When carbon disulphide (CS2) (Pbcn) (under 1.5 GPa) is calculated with HSE06+D3, the calculated VBM–CBM gap is 3.47 eV.
When HfSSe (P2) is calculated with r2SCAN+D3(BJ), the calculated min. direct gap is 2.361 eV.
When Cd3Mg3S2Se4 (P3m1) is calculated with DFT-HSE06, the calculated VBM–CBM gap is 2.26 eV.
We ran PET-OMat-S (machine-learned potential) on ordered Cd0.4Zn0.6Te (I-4m2) and found that its C44 is 24.88 GPa, its VRH Poisson's ratio is 0.300, its polycrystalline P-wave velocity is 3.403 km s⁻¹, its transverse sound velocity v_t of the polycrystalline aggregate is 1.820 km s⁻¹ and its Debye temperature Θ_D from the average sound velocity is 190.3 K.
When BiIZn2 (P4/mmm) is calculated with DFT (LDA), the DOS near E_F (about ±0.2 eV) is 0.329 states/eV per atom and the mean Fermi velocity ⟨v_F⟩ is 8.876 10⁵ m/s.
Experiment gives unstrained MgTa2O6 (P42/mnm) a band gap of 4.28 eV (absorption edge in optical transmission). We ran DD-RSH-CAM on MgTa2O6 (P42/mnm) (-1.5% uniaxial strain along [110]) and found that its calculated VBM–CBM gap is 5.49 eV.
We ran PET-OMat-S (machine-learned potential) on AuCu21Ir2 (P2/m) and found that its formation energy per atom is 0.04 eV per atom.
We ran MACE-MPA-0 (machine-learned potential) on Ti2N2Se (P-3m1) and found that its volume is 12.9 Å³ per atom.